DFT results

Formula; Space group; System; Theory; Remark; Result; observed
Pb₂SSe(100); No. 129; film thickness 4.3 Å; HSE06; -; theoretical smallest direct gap 2.390 eV; bulk PbS0.5Se0.5 (alloy, Fm-3m): band gap = 0.33 eV (300 K)
Nb2AsP; Pmm2; (100) surface, 11.8 Å film; PBEsol; -; surface energy 2.62 J/m2; -
Mg₄Ag₃Au; No. 229; -; EAM (force field); -; volume 19.5 Å³/atom; -
hexagonal close-packed Y(101̄0); -; film thickness 12.5 Å; CHGNet 0.3.0 (machine-learned potential); -; surface energy 0.65 J/m2; -
Ta2O5; Cmmm; (010) surface, 6.5 Å film; PBE0@PBE; -; theoretical smallest direct gap 5.507 eV; bulk Ta2O5 (Amm2): band gap = 4.0 eV (powder, diffuse reflectance)
MoAg; P21/m; -; PBEsol; -; formation energy 0.38 eV/atom; -
LaNiGa₂; No. 65; -; PET-OMat-S (machine-learned potential); -; formation energy -0.62 eV/atom; -
CsRbK2Se6; Cm; -; r²SCAN; -; mean electron effective mass 0.47 m_e; -
Ruddlesden-Popper Ba2ZrO4; I4/mmm; neutral Zr vacancy, 35-atom cell; PBE; -; "net spin moment of the cell 4 μB; largest spin moment on one atom 0.537 μB"; -
PbSiC₂; No. 156; -; PBEsol; -; highest zone-centre vibration of the computed cell 796.4 cm⁻¹; -
Ti₂S₂TeSe; -; 2D form; LDA; -; theoretical band gap 0.00 eV; -
BaSrSi₄(110); No. 20; film thickness 6.7 Å; r²SCAN; -; surface energy 0.91 J/m2; -
NaAlGe(100); No. 129; film thickness 4.2 Å; PET-OMat-S (machine-learned potential); -; surface energy 0.51 J/m2; -
TiSi; -; (010) film, about 13 Å thick; PW91; -; work function 3.58 eV; -
InGaAlN₃; No. 156; -; PBE; doubtful; static dielectric constant 12.1; -
SnGeS₂; No. 11; 2D form, 1 layer thick; rev-vdW-DF2; -; theoretical band gap 1.00 eV; -
Pt₃Zn₃Al₂; No. 6; neutral Pt antisite on the Al site (Pt_{Al}) (13-fold site), 32-atom supercell; r²SCAN; -; "mean outward shift of the defect site's first shell of neighbours 0.021 Å; largest shift of a host atom 0.294 Å"; -
ScP; P63/mmc; (11-20) surface, 5.5 Å film; PBE; -; density of states within about 0.2 eV of the Fermi level 0.362 states/eV per atom; -
ScInO₃; No. 161; -; PBEsol; doubtful: it includes the strain energy of another functional's geometry; formation energy -2.59 eV/atom; -
Ti₈C₅; No. 166; O-for-C substitution (O_{C}) (site 2 of 3), 1-in-10 replacement; PBEsol; -; substitution energy -4.15 eV; -
NaLiGa₈; No. 12; neutral missing Ga atom (v_{Ga}) (site 4 of 4), 30-atom cell, chemical potentials of the pure elements; PBE; doubtful: it includes the strain energy of another functional's geometry; formation energy 0.46 eV; -
CoNi(101̄0); No. 166; film thickness 3.5 Å; AM05; doubtful: it includes the strain energy of another functional's geometry; surface energy 3.23 J/m2; -
SnGeO₄; No. 7; Al-for-Ge substitution (Al_{Ge}), 1-in-4 replacement; PBEsol; -; "theoretical widest gap near the Fermi level 2.413 eV; theoretical gap between filled and empty levels 0.159 eV"; -
alpha-quartz SiO₂(101̄0); No. 152; film thickness 5.7 Å; PBEsol; -; "mean distance to the nearest neighbour 1.588 Å; distance between the film's outermost nuclei 6.160 Å; shortest distance between two atoms 1.514 Å"; -
NbWSe₄; No. 51; Sb-for-Se substitution (Sb_{Se}) (next to 1 Nb and 2 W), 1-in-16 replacement; GFN1-xTB (tight binding); -; density of states within about 0.4 eV of the Fermi level 0.730 states/eV per atom; -
CuO(101); No. 131; film thickness 7.6 Å; LDA; doubtful: it includes the strain energy of another functional's geometry; surface energy 0.95 J/m2; -
ZrTe₅; No. 63; 2D form, 1 layer thick; PBE+D3(BJ); -; "mean distance to the nearest neighbour 2.900 Å; height between the outermost atoms 5.269 Å; lattice constant a 3.996 Å; lattice constant b 13.61 Å"; -
FeSi-type PtGa(001); -; film thickness 9.9 Å; LDA; -; density of states within about 0.2 eV of the Fermi level 0.362 states/eV per atom; -
Ga2AlAs2Sb; P3m1; Cd substituting for Al, 1 in 4; PBEsol; -; substitution energy 0.76 eV; -
LaY₂; No. 187; Ca-for-Y substitution (Ca_{Y}) (next to 12 Y), Ca doping level: 6.25%; PBEsol; -; "lattice constant a 3.619 Å; lattice constant c 17.27 Å; mean distance from the doped site to its 12 nearest neighbours 3.579 Å; change in volume per atom 0.576 %"; -
epsilon-AuSn₂; -; -; LDA; doubtful: it includes the strain energy of another functional's geometry; formation energy -0.09 eV/atom; formation enthalpy = -42.43 kJ/mol (ε, 273 K)
TiMoN₂; No. 187; -; PBE; -; "elastic constant C13 132.7 GPa; elastic constant C33 713.4 GPa; elastic constant C44 202.2 GPa; Poisson's ratio (Hill average) 0.220; longitudinal speed of sound in a polycrystal 9.064 km/s; transverse speed of sound in a polycrystal 5.432 km/s"; -